DFT results

AgAl5Ni4 (space group P4/mmm) by HSE => computed band gap E_g 0.00 eV
body-centered cubic Ta, ε_biax = +1% in the (111) plane, all other strains zero by GGA-PBEsol => computed band gap E_g 0.00 eV [experimental value: unstrained Ta (Im-3m): band gap 0 eV (a metal, no gap)]
O3PSr (space group I4/mmm) by HSE => computed band gap E_g 2.15 eV
Au2HgGeTe2S2 (space group C2), on the lattice of Ag2HgGeTe2S2 by LDA (remark: doubtful: the gap is so narrow that the bands may be crossed or inverted) => computed band gap E_g 0.02 eV
CaNa2Se4Si (space group I-42m) by HSE12s => computed band gap E_g 3.20 eV
MoNb2S8Ta (space group Pmm2), under an applied pressure of 1.5 GPa by HSE06+D3(BJ) => computed band gap E_g 0.00 eV
AgAl4Co3 (space group P3m1) by HSE => computed band gap E_g 0.00 eV
Mo2SSe2Te (space group P3m1), ε_biax = +1% in the (0001) plane by r²SCAN+rVV10 => computed band gap E_g 0.38 eV
BaNiCl6 (space group R-3m) by SCAN0 => computed band gap E_g 1.98 eV
epsilon-Cu3Sn (space group Pmmn), strained +4.5% in shear between [010] and [100] by optPBE-vdW => computed band gap E_g 0.00 eV [experimental value: unstrained Cu3Sn (phase not stated): band gap 0 eV (a metal, no gap)]
Ca2CoCuO4 (space group Immm), Immm order with 100% unlike pairs by HSE => computed band gap E_g 0.00 eV
Bi2Te3 (space group R-3c) by HSE => computed band gap E_g 0.85 eV [experimental value: Bi2Te3 (R-3m): band gap 0.15 eV (0 K)]
CuP2Si (space group I-42d) by AM05 => computed band gap E_g 0.00 eV
AgLiS4Sc2 (space group Ima2), at the lattice parameters of Sc2LiAgSe4 by HSE => computed band gap E_g 2.09 eV
α-OSn by rev-vdW-DF2 => computed band gap E_g 0.21 eV [experimental value: band gap 0.7 eV]
ClLi4N (space group R-3m), ε_biax = +3% in the (10-10) plane, all other strains zero by PBE0@PBE => computed band gap E_g 3.54 eV
akimotoite (MgO3Si), ε_biax = -3% in the (11-20) plane by HSE => computed band gap E_g 8.60 eV [experimental value: unstrained MgO3Si (enstatite, Pbca): band gap 8.8 eV (300 K, normal-incidence specular reflectance)]
CoPtSi2Sr2 (space group P-4m2), ε_biax = +1.6% in the (001) plane, all other strains zero by HSE => computed band gap E_g 0.00 eV
ordered W0.5Mo0.5O3, 2D sheet, +2% in-plane biaxial strain by PBE0@PBE => computed band gap E_g 3.95 eV
Cu2FePd8 (space group C2/m), ε_biax = -2% in the (001) plane by PBEsol+DMFT => computed band gap E_g 0.00 eV
SiTa2 (space group I4/mcm), uniaxial strain ε = +2.4% along [110] by HSE => computed band gap E_g 0.00 eV [experimental value: unstrained SiTa2 (I4/mcm): band gap 0 eV (metallic, no gap)]
F6GeSr (space group R-3m) by GGA-PBEsol => computed band gap E_g 5.47 eV
F6MgPt (space group P-31c) by LDA => computed band gap E_g 2.14 eV
C2MnN2S2 (space group C2/m), parallel magnetic moments by rev-vdW-DF2 => computed band gap E_g 0.56 eV [experimental value: C2MnN2S2 (C2/m): band gap 4.2 eV (powder, diffuse reflectance)]
HgMgS5Zn3 (space group Imm2), at the lattice parameters of MgHgZn3Se5 by rSCAN => computed band gap E_g 1.33 eV
PbZnSe2 (space group I-42d) by HSE06@PBE => computed band gap E_g 1.54 eV
ZrMoN2 (space group R-3m) by MS2 => computed band gap E_g 0.00 eV
ClF3Sn (space group Cmcm), under an applied pressure of 4 GPa by r²SCAN+rVV10 => computed band gap E_g 2.83 eV
A-type O3Tb2, ε_biax = +2% in the (0001) plane, all other strains zero by HSE (remark: doubtful) => computed band gap E_g 4.40 eV [experimental value: unstrained O3Tb2 (Ia-3): band gap 3.8 eV (optical edge)]
AuBa4Pt2Zn (space group P-6m2), ε_biax = +2.4% in the (11-20) plane by LDA => computed band gap E_g 0.00 eV
AuI3Zn (space group C2/m), at the lattice parameters of InZnI3 by HSEsol (remark: doubtful: a control may not isolate what it is meant to, or may not be quite as described) => computed band gap E_g 3.20 eV
Y2MnRu2 (space group Immm) by LDA => computed band gap E_g 0.00 eV